Calculations on chalcopyrite MgSiN2 (I-42d) (-0.75% uniaxial strain along [110]) with PET-MAD-S 1.6 (machine-learned potential) yield an energy relative to the unstrained structure of 0.360 meV/atom and a uniaxial tensile stress (negative in compression) of -1.485 GPa.
Calculations on ordered Hg₀.₅Cd₀.₅S₀.₅Te₀.₅ (R3m) with PET-OMat-S (machine-learned potential) yield a bulk modulus B of 40 GPa.
Calculations on BaCa3O4 (C2/m) with rigid-ion Morse (force field) yield a volume of 15.2 Å3/atom.
Calculations on the Ta-Mo-Co compound TaMoCo₄ (P6̄m2) with PBEsol yield a crystallographic density Dx of 11.96 g/cm3, an average nearest-neighbor distance of 2.436 Å, a cell parameter a of 4.652 Å, a lattice constant c of 7.596 Å and an average Mo-site bond length (16 nearest neighbors) of 2.751 Å.
With RPBE, we obtain for SnSi₂CGe₂ (Cm) an average DOS within approximately ±0.2 eV of the Fermi level of 0.141 states/eV per atom.
With MACE-MPA-0 (machine-learned potential), we obtain for CrMn2Te3 (C2/m) a ΔEf of -0.12 eV per atom.
Calculations on K₂TaCl₆ (potassium hexachlorotantalate(IV)) (Fm3̄m) with PBEsol yield an average DOS within approximately ±0.2 eV of the Fermi level of 0.776 states/eV per atom.
Calculations on In₃Cu₅O₄ (indium copper oxide) (Cm) with PBEsol yield a volume of 15.5 Å3/atom.
Calculations on the Co-Pt-Ag-Al compound CoPtAgAl (P4mm) with WC yield a magnetic moment per atom of 0.30 μ_B/atom.
Calculations on NaAgFBr (R3m) with PBEsol yield a ΔEf of -1.36 eV per atom.
Calculations on GeSSe (P3m1) with r²SCAN+D3(BJ) yield a ΔEf of -0.26 eV per atom.
Calculations on Pd3NiGe2Si2 (Pm) with LDA (remark: doubtful: it includes the strain energy of another functional's geometry) yield a ΔEf of -0.49 eV per atom.
With SevenNet-0 (machine-learned potential), we obtain for ordered Mg₀.₅Zn₀.₅SnO₃ (R3) (+2.4% isotropic strain within the (0001) plane) an energy relative to the unstrained structure of 12.36 meV/atom and a direction-averaged in-plane stress σip (positive for tension) of 6.873 GPa.
Calculations on a two-dimensional (2D) nanosheet of CdI₂ (cadmium iodide) (biaxially strained in plane by +2%) with MACE-MPA-0 (machine-learned potential) yield a lowest zone-center optical phonon frequency (negative if imaginary) of 42.76 cm⁻¹.
With SCAN, we obtain for a two-dimensional (2D) nanosheet of ordered W₀.₅Mo₀.₅STe (biaxially strained in plane by +2%) a CBM depth below vacuum of 4.20 eV.
With PBE, we obtain for LaBiFe₂O₆ (lanthanum bismuth iron oxide) (R3) a hole effective mass mh* harmonically averaged over directions of 2.894 m_e and a largest single-site spin moment (m_max) of 3.696 μ_B.
With LDA, we obtain for ordered Ga₀.₇₅Al₀.₂₅As (P3m1) ([0001] axis strained uniaxially by +3.6%) an energy relative to the unstrained structure of 12.91 meV/atom and a uniaxial tensile stress (negative in compression) of 5.094 GPa.
With mBJ, we obtain for ordered In₀.₅Ga₀.₅As₀.₇₅Sb₀.₂₅ (Pm) a computed E_gap of 0.30 eV.
Calculations on Cu2InScO4 (P-3m1) with rev-vdW-DF2+U yield an electron effective mass m* of 0.45 m_e.
Calculations on GaAl₂P₃ (gallium aluminum phosphide) (Cc) with PET-OMat-S+D3(BJ) (machine-learned potential) yield a volume of 20.2 Å3/atom.
Calculations on RbK₃SeTe₄ (Ima2) with SCAN (remark: doubtful: it includes the strain energy of another functional's geometry) yield a total energy with respect to the R3m-ordered phase of -0.893 meV/atom.
With RPBE, we obtain for wurtzite gallium phosphide (P6₃mc) a computed E_gap of 1.33 eV. In the lab, GaP (P63mc) shows a band gap of 2.19 eV (nanostructure, film, 10 K, photoluminescence excitation).
Calculations on MgZnO2 (Pmc21) (-1.6% uniaxial strain along [100]) with LDA yield an energy relative to the unstrained structure of 1.191 meV/atom and a uniaxial tensile stress (negative in compression) of -2.089 GPa.
With LDA, we obtain for Ca2AlTaO6 (I4/m) (remark: doubtful) a hole effective mass mh* harmonically averaged over directions of 1.971 m_e.
With PBE, we obtain for ordered In₀.₅Ga₀.₅P (Cm) a volume of 23.6 Å3/atom.
With PBE, we obtain for Nb₃TiO₈ (niobium titanium oxide) (Cmmm) ([010] axis strained uniaxially by -1.5%) an average DOS within approximately ±0.4 eV of the Fermi level of 0.547 states/eV per atom, an energy relative to the unstrained structure of 3.413 meV/atom and a uniaxial tensile stress (negative in compression) of -5.827 GPa.
Calculations on ordered InSb₀.₂₅As₀.₇₅ (P3m1) (ε_biax = +1.6% in the (0001) plane, all other strains zero) with PBE yield an energy relative to the unstrained structure of 5.144 meV/atom and a direction-averaged in-plane stress σip (positive for tension) of 1.568 GPa.
With PBE+U, we obtain for orthorhombic lutetium chromite a cell parameter a of 5.542 Å, a cell length b of 7.574 Å and a lattice constant c of 5.213 Å. Measurements on it find a = 5.502, b = 7.481, c = 5.179 Å (orthorhombic perovskite (GdFeO3 type), 295 K, Pnma setting, neutron powder diffraction, on the paper's own axes).
Calculations on BiSb3Si4O14 (R-3m) with MACE-MPA-0+D3(BJ) (machine-learned potential) yield a ΔEf of -2.09 eV per atom.
Calculations on Ag₂ZnO₂ (silver zinc oxide) (P2₁/c) (ε_biax = +2% in the (100) plane, all other strains zero) with PBE yield an average nearest-neighbor distance of 2.080 Å, a minimum first-shell distance around O of 1.982 Å and a largest O–ligand distance in the first coordination shell of 2.273 Å.
Calculations on Cs2InYBr6 (Fm-3m) (on the lattice of Cs2NaYBr6) with PBEsol yield an average nearest-neighbor distance of 2.974 Å and an average In-site bond length (6 nearest neighbors) of 2.916 Å.
With PBE, we obtain for ordered SrZr₀.₅Ti₀.₅O₃ (P4/mmm) a volume of 13.4 Å3/atom.